Calculated properties

According to HSE03, barium strontium platinum oxide (BaSrPt2O6) (P-6m2) (under 2.5 GPa) has a theoretical lowest direct band-gap energy E_dir of 3.462 eV.

At the r²SCAN level, 19H-SiC (+1% biaxial strain in (10-10), no Poisson relaxation) shows a theoretical lowest direct band-gap energy E_dir of 3.508 eV. When unstrained SiC (cubic, F-43m) is measured, the smallest direct gap is 6.0 eV (300 K).

At the HSEsol level, Al2S3 (R-3c) shows a theoretical lowest direct band-gap energy E_dir of 3.611 eV. When Al2S3 (α, P61) is measured, the band gap is 4.1 eV (300 K).

At the GGA-PBEsol level, AgH2OCl (Cmcm) shows a theoretical lowest direct band-gap energy E_dir of 1.896 eV.

According to revPBE, CsCl-type CsH (Pm-3m) has a theoretical lowest direct band-gap energy E_dir of 2.895 eV. Experimentally, CsH (Fm-3m) has a band gap of 4.4 eV (at zero pressure).

According to vdW-DF-C09, In8SeSTe6 (Cmm2) (remark: doubtful: the gap is so narrow that the bands may be crossed or inverted) has a theoretical lowest direct band-gap energy E_dir of 0.069 eV.

At the GGA-PBEsol level, In3P2As (Imm2) shows a theoretical lowest direct band-gap energy E_dir of 0.321 eV.

According to HSE06@PBE, silver lithium zinc sulfide (AgLiZnS2) (I-4m2) (in the KLiZnS2 lattice) has a theoretical lowest direct band-gap energy E_dir of 1.614 eV.

At the AM05 level, Rb2NiTe2 (Immm) (-2% uniaxial strain along [010]) shows a theoretical lowest direct band-gap energy E_dir of 0.433 eV.

According to GGA-PBE, hexagonal La2O3 (P-3m1) (-1% uniaxial strain along [1-100]) has a theoretical lowest direct band-gap energy E_dir of 3.965 eV. Measurements on La2O3 (C-form, Ia-3) find an optical gap of 5.6 eV (film, onset of strong absorption, UV absorption edge).

According to SCAN, strontium hafnium oxide (SrHfO3) (Imma) (+3% biaxial strain in (001), no Poisson relaxation) has a theoretical lowest direct band-gap energy E_dir of 4.373 eV. In experiments on SrHfO3 (Pnma), the band gap is 6.1 eV (film, spectroscopic ellipsometry).

According to PBE+D3(BJ), HfSSe (P2/m) (+3% biaxial strain in (100), no Poisson relaxation) has a theoretical lowest direct band-gap energy E_dir of 0.810 eV.

At the HSE06+D3(BJ) level, ordered In0.75Al0.25P (Amm2) shows a theoretical lowest direct band-gap energy E_dir of 1.785 eV. In the lab, In0.75Al0.25P (alloy, P63mc) shows a band gap of 2.05 eV (nanostructure, 300 K, cathodoluminescence).

According to GW (G0W0@PBE), ZrSiC2 (P63mc) has a theoretical lowest direct band-gap energy E_dir of 1.171 eV.

At the GW (G0W0@PBE) level, zinc-blende MgO shows a theoretical lowest direct band-gap energy E_dir of 5.585 eV. In the lab, MgO (Fm-3m) shows a band gap of 7.8 eV (direct).

At the HSE06@PBE level, yttrium aluminum oxide (YAlO3) (R-3c) (-0.5% biaxial strain parallel to (0001)) shows a theoretical lowest direct band-gap energy E_dir of 7.116 eV.

According to GGA-PBE, Tl2MgZnH6 (Fm-3m) (+2.4% biaxial strain in the (110) plane) has a theoretical lowest direct band-gap energy E_dir of 0.776 eV.

At the HSE06+SOC level, zinc-blende AlP (F-43m) shows a theoretical lowest direct band-gap energy E_dir of 3.990 eV. In the lab, it shows a smallest direct gap of 3.6 eV (cubic, 4.2 K, at Γ point).

According to RPBE, lead bismuth tantalum sulfide (Pb2BiTaS6) (C2/m) has a theoretical lowest direct band-gap energy E_dir of 0.710 eV.

According to GW (G0W0@PBEsol), osmium germanide (OsGe) (P2_13) (in the OsSi lattice) has a theoretical lowest direct band-gap energy E_dir of 0.635 eV.

At the HSE level, HgGe2Br6 (P-3m1) shows a theoretical lowest direct band-gap energy E_dir of 2.609 eV.

According to HSE06@PBE, Al2SeS (P-3m1) has a theoretical lowest direct band-gap energy E_dir of 3.132 eV.

At the mBJ level, ordered CdS0.5Se0.5 (P3m1) shows a theoretical lowest direct band-gap energy E_dir of 2.164 eV.

At the GGA-PBE level, barium titanium tin oxide (Ba3Ti2SnO9) (Cmm2) shows a theoretical lowest direct band-gap energy E_dir of 2.473 eV.

At the PW91 level, Na2Te (Fm-3m) (+2.4% uniaxial strain along [111]) shows a theoretical lowest direct band-gap energy E_dir of 1.983 eV.

According to GGA-PBEsol, Pb2SbBr (P3m1) (+1.5% biaxial strain in (0001), no Poisson relaxation) has a theoretical lowest direct band-gap energy E_dir of 0.644 eV.

At the GGA-PBEsol level, ScInSiGeO7 (P1) (+2.4% biaxial strain in the (001) plane, other dimensions held) shows a theoretical lowest direct band-gap energy E_dir of 2.992 eV.

At the r²SCAN level, Zn3SeTe2 (P3m1) (+1% biaxial strain in the (0001) plane) shows a theoretical lowest direct band-gap energy E_dir of 1.178 eV.

According to r²SCAN, a sheet of In5GaTe6 has a theoretical lowest direct band-gap energy E_dir of 1.915 eV.

According to r²SCAN, ordered Ge0.5Sn0.5O2 (P6_3mc) has a theoretical lowest direct band-gap energy E_dir of 2.887 eV.

At the GW (G0W0@PBE) level, ordered Sc0.5Ga0.5N (P3m1) shows a theoretical lowest direct band-gap energy E_dir of 2.873 eV.

According to HSE06@PBE, potassium selenide (K2Se3) (Cmc2_1) (-3% biaxial strain in (010), no Poisson relaxation) has a theoretical lowest direct band-gap energy E_dir of 1.373 eV.